DFT results

crystal & symmetry & system & method & remark & result & expt. \\
\hline
ScInAl2N4 & I-4 & neutral N vacancy, 32-atom cell & PBEsol & - & mean outward shift of the defect site's first shell of neighbours -0.033 Å; largest shift of a host atom 0.195 Å & - \\
MgZn3O4 & P3m1 & (11-20) surface, 4.9 Å film & PBEsol & - & surface energy 1.18 J/m2 & - \\
monoclinic ZrMoSe2Te2 & Pm & - & LDA & - & density of states within about 0.4 eV of the Fermi level 0.512 states/eV per atom & - \\
Cd4ZnS3Se2 & Cm & As substituting for S (site 1 of 3), 1 in 9 & WC & doubtful: it includes the strain energy of another functional's geometry & substitution energy 2.30 eV & - \\
orthorhombic YSc2N3 & Immm & (010) slab, 9.3 Å film & LDA & - & work function 3.68 eV & - \\
cubic Cu & Fm-3m & (001) slab, 8.9 Å film & LDA & - & work function 4.81 eV & work function = 4.6 eV (single crystal, (001) face) \\
monoclinic Sb4SeTe5 & Cm & two-dimensional (2D) nanosheet, 1 layer & PBE+D3(BJ) & doubtful & electron affinity 4.37 eV & - \\
HfTi2N3 & P-3m1 & Cl substituting for N (next to 6 Ti), 1 in 12 & PBEsol & - & density of states within about 0.4 eV of the Fermi level 0.401 states/eV per atom & - \\
monoclinic In2Al2Se3Te3 & Pm & two-dimensional (2D) nanosheet, 1 layer & PBE+D3(BJ) & - & density of states within about 0.2 eV of the Fermi level 0.085 states/eV per atom & - \\
hexagonal LiO & P63/mmc & (11-20) surface, 7.9 Å film & HSE06@PBE & - & calculated smallest direct gap 4.040 eV & bulk LiO (P63/mmc): optical gap = 3.0 eV (powder, 295 K, UV/Vis diffuse reflectance) \\
monoclinic Hf2Sn2S5O3 & Cm & - & r2SCAN & doubtful: the cell and its end members may not have kept one structure & energy of mixing from HfSnO4 and HfSnS4 in the P-421m structure 106.3 meV/atom & - \\
brookite (TiO2) & - & (010) slab, 9.3 Å film & PBE & - & mean distance to the nearest neighbour 1.845 Å; distance between the film's outermost nuclei 8.879 Å; shortest distance between two atoms 1.788 Å & - \\
tetragonal Fe2CoPd & P4/mmm & (110) slab, 3.9 Å film & PBE & - & work function 4.59 eV & - \\
As2Se3 & - & neutral arsenic-on-selenium antisite defect (As_{Se}) (site 1 of 2) in a sheet, 30-atom cell & PBEsol & - & height between the outermost atoms 3.094 Å; mean outward shift of the defect site's first shell of neighbours 0.020 Å; largest shift of a host atom 0.167 Å & - \\
trirutile MgTa2O6 & - & - & LDA & doubtful: it includes the strain energy of another functional's geometry & formation energy -3.25 eV/atom & - \\
tetragonal KLaTi2O6 & P4/mmm & calcium-on-potassium substitution (Ca_{K}), 1 in 4 & LDA & - & substitution energy -1.76 eV & - \\
orthorhombic TiB & Pnma & - & LDA & - & density of states within about 0.2 eV of the Fermi level 0.502 states/eV per atom & - \\
tetragonal Ti2TaNbRu4 & P4/mmm & bismuth-on-tantalum substitution (Bi_{Ta}), 1 in 4 & r2SCAN+SOC & doubtful: it includes the strain energy of another functional's geometry & substitution energy 2.26 eV & - \\
HgTe & P3221 & (10-10) surface, 15.1 Å film & HSE06@PBE & - & calculated band gap 1.38 eV & bulk HgTe (F-43m): band gap = 0 eV (a semimetal, at an unstated temperature) \\
monoclinic Ge5SSeTe3 & Cm & - & PBE & - & volume 25.7 Å³/atom & - \\
rhombohedral Li5Sn2 & R-3m & (0001) slab, 6.6 Å film & PBE & - & density of states within about 0.2 eV of the Fermi level 0.429 states/eV per atom & - \\
rhombohedral Ti2N2ClBr & R3m & two-dimensional (2D) nanosheet, 2 layers & rSCAN & - & calculated band gap 0.55 eV & - \\
orthorhombic MoReS2Te2 & Imm2 & antimony-on-sulfur substitution (Sb_{S}) (next to 2 Mo and 1 Re), 6.25% Sb & r2SCAN & - & lattice constant a 7.042 Å; lattice constant b 7.363 Å; lattice constant c 10.33 Å; mean distance from the doped site to its 3 nearest neighbours 2.662 Å; change in volume per atom 0.632 % & - \\
rhombohedral MnFe3 & R-3m & - & PBEsol & - & net magnetic moment 1.77 μB/atom & - \\